Crystal & Space group & Functional & Remark & Result & expt. \\
\hline
InIrSe & Pmn21 & DFT (PBE) & - & mass density 10.48 g/cm^3; signed distance to the hull of all other phases (positive above) 132 meV per atom; cohesive energy E$_{c}$ 4.31 eV/atom & - \\
Na$_{8}$Ga$_{26}$N$_{25}$ & No. 156 & DFT (r2SCAN) & - & highest Drude plasma frequency along any direction 2.97 eV; v$_{F}$ (rms) 6.71 10⁵ m/s; ρλ product 62.5 10⁻¹⁶ Ω m²; best-axis ρλ product 41.7 10⁻¹⁶ Ω m²; net transport spin polarization along the majority-spin direction 0.0 % & - \\
KBeSb & No. 194 & DFT (PBEsol) & - & E$_{form}$ -0.23 eV/atom & - \\
TlSbSe$_{2}$ & No. 11 & r2SCAN+rVV10 & - & volume per atom 28.1 Å³ per atom & TlSbSe2 (Cmmm): volume 28.21 Å³/atom (diffraction) \\
Ba$_{2}$SnI$_{6}$ & No. 147 & r2SCAN+rVV10 & - & net spin moment 0.00 μB per atom & - \\
ThGe$_{3}$ & No. 63 & r2SCAN+rVV10 & - & mass density 8.44 g/cm^3; signed distance to the hull of all other phases (positive above) 51 meV per atom; cohesive energy E$_{c}$ 5.10 eV/atom; DOS at E$_{F}$ 0.35 per eV per atom & - \\
Pr2ScRhO6 & P21/c & DFT (PBEsol) & - & ε$_{∞}$ 6.14; wavenumber of the lowest optical phonon at the Γ point 83 cm^-1; highest zone-centre phonon wavenumber with the longitudinal-optical (LO) correction 675 cm^-1; largest principal value of Z*(Sc) 4.91 e; maximum refractive index n over all polarization directions 2.51 & - \\
LiScPd2 & Fm-3m & DFT (r2SCAN) & - & mass density 6.99 g/cm^3; cohesive energy E$_{c}$ 4.17 eV/atom; DOS at E$_{F}$ 0.446 per eV per atom & - \\
TlIn$_{3}$I$_{2}$Br$_{2}$ & No. 25 & r2SCAN+rVV10 & - & mass density 5.86 g/cm^3; signed distance to the hull of all other phases (positive above) 10 meV per atom; cohesive energy E$_{c}$ 2.70 eV/atom & - \\
Li$_{4}$O(SO$_{4}$) & No. 216 & r2SCAN+D4 & - & net spin moment 0.00 μB per atom & - \\
Cs$_{2}$LiGaF$_{6}$ & No. 164 & hybrid DFT (HSE06) & - & calculated bandgap 8.81 eV & - \\
Na$_{5}$Ca$_{2}$Al(PO$_{4}$)$_{4}$ & No. 9 & DFT (r2SCAN) & without LO-TO splitting & highest Γ-point phonon frequency 1173 cm^-1 & - \\
Li3CoF5 & P21/c & r2SCAN+U & the magnetic order is undecided & net spin moment 0.00 μB per atom & - \\
BaAlSn & No. 187 & DFT (r2SCAN) & - & volume per atom 32.6 Å³ per atom & - \\
C15 LaPt$_{2}$ & No. 227 & linear response in PBEsol, with spin-orbit coupling & - & λ$_{ep}$ including spin-orbit effects 0.22 & - \\
Hf$_{2}$IrH$_{2}$ & No. 139 & DFT (r2SCAN) & the magnetic order is undecided & maximum local magnetic moment 0.34 μ_B; spontaneous magnetization 0.00 T; abs((N_↑ − N_↓)/(N_↑ + N_↓)) at E$_{F}$ 0.0 %; min(E$_{non}$-FM) − E$_{FM}$ -11.3 meV per magnetic atom & - \\